ordered Ga0.5Al0.5BN2 (R3m) / DFT-LDA / theoretical largest gap near EF 2.648 eV / theoretical energy of the lowest unoccupied state relative to the highest occupied state 2.648 eV
ordered MoSe1.5Te0.5 (P3m1), Sb substituting for Se (site 2 of 3), under -1.5% of biaxial strain in the (0001) plane, 1 in 27 / PBE+D3(BJ) / theoretical largest gap near EF 0.463 eV / theoretical energy of the lowest unoccupied state relative to the highest occupied state 0.000 eV; vs observed: MoSe1.5Te0.5 (alloy, P63/mmc): optical gap 1.42 eV (1 layer, photoluminescence peak)
InGa3Se2S2 (P3m1), neutral Se vacancy (site 1 of 2), 32-atom cell / HSE06@PBE / theoretical largest gap near EF 0.666 eV / theoretical energy of the lowest unoccupied state relative to the highest occupied state 0.666 eV
brookite (TiO2), Zr substituting for Ti, 1 in 16 / HSE06 hybrid DFT / theoretical largest gap near EF 3.941 eV / theoretical energy of the lowest unoccupied state relative to the highest occupied state 3.941 eV; vs observed: undoped TiO2 (brookite, Pbca): band gap 3.2 eV (direct)
ordered InSe0.5S0.5 (P6_3mc), P substituting for S, 1 in 8 / HSE06 hybrid DFT / theoretical largest gap near EF 0.783 eV / theoretical energy of the lowest unoccupied state relative to the highest occupied state 0.000 eV / net magnetic moment of the simulation cell (spin only) 0.998 μB / maximum local spin moment 0.226 μB
GeSi2N4 (Cc) / DFT (PBE) / theoretical largest gap near EF 3.454 eV / theoretical energy of the lowest unoccupied state relative to the highest occupied state 3.454 eV
scandium aluminum oxide ScAlO3 (R3c), Co substituting for Al, 25% Co / HSEsol (remark: doubtful) / theoretical largest gap near EF 4.386 eV
ordered Ga0.5Al0.5N (P3m1), under +0.5% of biaxial strain in the (0001) plane / DFT (PBE) / theoretical largest gap near EF 2.953 eV / theoretical energy of the lowest unoccupied state relative to the highest occupied state 2.953 eV
HfGeO4 (I41/a), neutral Ge-on-Hf antisite, 24-atom cell / DFT (PBEsol) / theoretical largest gap near EF 1.745 eV / theoretical energy of the lowest unoccupied state relative to the highest occupied state 1.745 eV
alpha-Rh2O3, P substituting for O, 16.7% P / DFT (PBE) / theoretical largest gap near EF 0.304 eV / theoretical energy of the lowest unoccupied state relative to the highest occupied state 0.000 eV; vs observed: undoped Rh2O3 (I, R-3c): band gap 1.4 eV
magnesium cadmium zinc telluride MgCdZnTe3 (P3m1) / r2SCAN meta-GGA / theoretical largest gap near EF 1.550 eV / theoretical energy of the lowest unoccupied state relative to the highest occupied state 1.550 eV
ordered Ga0.5Al1.5O3 (R3) / rSCAN / theoretical largest gap near EF 5.615 eV / theoretical energy of the lowest unoccupied state relative to the highest occupied state 5.615 eV; vs observed: Ga0.5Al1.5O3 (alloy, R-3c): band gap 7.88 eV (film, XPS energy-loss onset)
cesium indium arsenide Cs6InAs3 (P2_1/m) / HSE06 hybrid DFT / theoretical largest gap near EF 1.129 eV / theoretical energy of the lowest unoccupied state relative to the highest occupied state 1.129 eV
ordered CdTe0.5S0.5 (P-4m2) / revPBE / theoretical largest gap near EF 0.554 eV / theoretical energy of the lowest unoccupied state relative to the highest occupied state 0.554 eV
LiOH, neutral H vacancy in a sheet, 24-atom cell / HSE06@PBE (remark: doubtful) / theoretical largest gap near EF 3.491 eV
ordered In0.5Ga0.5AlO3 (Cm), neutral Al vacancy (6-fold site), 30-atom cell / DFT (PBE) / theoretical largest gap near EF 2.502 eV / theoretical energy of the lowest unoccupied state relative to the highest occupied state 0.085 eV
ordered Cd0.5Zn0.5S0.5Se0.5 (R3m), Ag substituting for Zn, 1 in 7 / PBE+D3(BJ) / theoretical largest gap near EF 0.760 eV / theoretical energy of the lowest unoccupied state relative to the highest occupied state 0.000 eV; vs observed: Cd0.5Zn0.5S0.5Se0.5 (wurtzite, P63mc): band gap 2.43 eV (film, 300 K, optical transmission)
alpha-SnS / rev-vdW-DF2 / theoretical largest gap near EF 0.803 eV / theoretical energy of the lowest unoccupied state relative to the highest occupied state 0.803 eV; vs observed: band gap 1.08 eV (orthorhombic)
aluminum oxide Al2O3 (R-3), In substituting for Al (site 1 of 3), 1 in 16 / HSE06@PBE / theoretical largest gap near EF 7.165 eV / theoretical energy of the lowest unoccupied state relative to the highest occupied state 7.165 eV; vs observed: undoped Al2O3 (phase not stated): band gap 8.8 eV (approximate)
ordered Sc0.5Ga0.5N (R-3m), neutral N vacancy, 28-atom cell / DFT (PBE) / theoretical largest gap near EF 0.841 eV / theoretical energy of the lowest unoccupied state relative to the highest occupied state 0.000 eV
indium aluminum oxide InAlO3 (P6_3/mmc), neutral interstitial O, 30-atom cell / r2SCAN0 / theoretical largest gap near EF 5.376 eV / theoretical energy of the lowest unoccupied state relative to the highest occupied state 5.376 eV
SiGe (P3m1), neutral Ge-on-Si antisite (site 2 of 4), 32-atom cell / HSE06@PBE / theoretical largest gap near EF 0.784 eV / theoretical energy of the lowest unoccupied state relative to the highest occupied state 0.784 eV; vs observed: Si0.5Ge0.5 (alloy, amorphous): optical gap 1.45 eV (film, hydrogenated a-Si,Ge:H, about 50 at.% Ge, glow discharge, Tauc plot)
ordered YTa0.5Nb0.5O4 (C2), neutral Y vacancy (site 1 of 2), 24-atom cell / HSE06 hybrid DFT (remark: doubtful: the cell, or its vacuum, may be too small for this result) / theoretical largest gap near EF 2.279 eV / theoretical energy of the lowest unoccupied state relative to the highest occupied state 1.342 eV
TlBS3 (P21/c), Si substituting for Tl, 25% Si / DFT (PBEsol) (remark: doubtful) / theoretical largest gap near EF 0.685 eV
potassium manganese oxide KMnO2 (Pnma), neutral O vacancy (5-fold site), 32-atom cell / vdW-DF-cx / theoretical largest gap near EF 0.315 eV / theoretical energy of the lowest unoccupied state relative to the highest occupied state 0.315 eV
Sb2Te3, As substituting for Te (6-fold site) in a sheet, under -2% of biaxial strain in its plane, 16.7% As / DFT (PBEsol) / theoretical largest gap near EF 0.548 eV / theoretical energy of the lowest unoccupied state relative to the highest occupied state 0.000 eV
magnesium tin oxide MgSnO2 (Pm) / HSE06@PBE / theoretical largest gap near EF 2.252 eV / theoretical energy of the lowest unoccupied state relative to the highest occupied state 2.252 eV
Al2B3N5 (Cm), C substituting for N (site 3 of 5), 20% C / DFT (PBE) / theoretical largest gap near EF 1.442 eV / theoretical energy of the lowest unoccupied state relative to the highest occupied state 0.000 eV
strontium copper sulfide SrCu2S2 (I4/mmm), neutral H in an interstitial position, 45-atom cell / HSE06 hybrid DFT / theoretical largest gap near EF 0.823 eV / theoretical energy of the lowest unoccupied state relative to the highest occupied state 0.823 eV / net magnetic moment of the simulation cell (spin only) 0.993 μB / maximum local spin moment 0.133 μB
indium gallium aluminum nitride InGa2Al3N6 (P3m1), neutral Ga vacancy (site 1 of 2), 36-atom cell / HSE06 hybrid DFT / theoretical largest gap near EF 0.450 eV / theoretical energy of the lowest unoccupied state relative to the highest occupied state 0.000 eV / net magnetic moment of the simulation cell (spin only) 3 μB / maximum local spin moment 0.597 μB
SnGeHf2O8 (Cmm2) / r2SCAN+rVV10 / theoretical largest gap near EF 2.828 eV / theoretical energy of the lowest unoccupied state relative to the highest occupied state 2.828 eV
B2PN (P-4m2) / HSE06 hybrid DFT / theoretical largest gap near EF 1.388 eV / theoretical energy of the lowest unoccupied state relative to the highest occupied state 1.388 eV